Simulation summary

crystal	space group	system	measured	method	remark	ΔHf [eV per atom]
CMn2Zn	R-3m	-	-	mBEEF	doubtful: it includes the strain energy of another functional's geometry	-0.02
Al2GaN4Sc	P1	-	-	DFT-HSE06	-	-1.28
Cd3MgS2Te2	Pmm2	-	-	PET-MAD-S 1.6 (machine-learned potential)	-	-0.84
Fe5Li6O12Ti	C2	-	-	PBE+U	-	-2.14
CaMgCu2Al2	P-3m1	-	-	DFT-r2SCAN	-	-0.23
BaO9W7	P4/mmm	-	-	DFT-PBEsol	-	-1.60
CdMg3S6Zn2	Cm	-	-	DFT-PBEsol	-	-1.07
GaGe3Ir4La2	P-4m2	-	-	r²SCAN+SOC	-	-0.86
S4Te2Zr3	P3m1	-	-	HSE06+D3(BJ)	doubtful: it includes the strain energy of another functional's geometry	-1.55
Mg6Pt5Rh	Cmmm	-	-	PET-MAD-S 1.6 (machine-learned potential)	-	-0.86
CdCo2La2Zn	P-3m1	-	-	DFT-r2SCAN	doubtful: a missing or small moment may come from starting with too little spin, or none	0.08
diindium pentatelluride	Cmc2_1	-	In2Te5 (phase not stated): formation enthalpy -175.3 kJ/mol (298.15 K)	rev-vdW-DF2	-	-0.19
PtAg	Pmmn	-	-	mBEEF	-	0.00
tetragonal palladium(II) fluoride	-	initially in the rutile phase	formation enthalpy -495 kJ/mol (at 298 K, by solution calorimetry)	DFT-r2SCAN	-	-1.26
AsC2SeZr4	P-6m2	-	-	RPA@r²SCAN	-	-1.25
MgZnGaAl2	I4mm	-	-	rMS-RPBEl	doubtful: it includes the strain energy of another functional's geometry	-0.05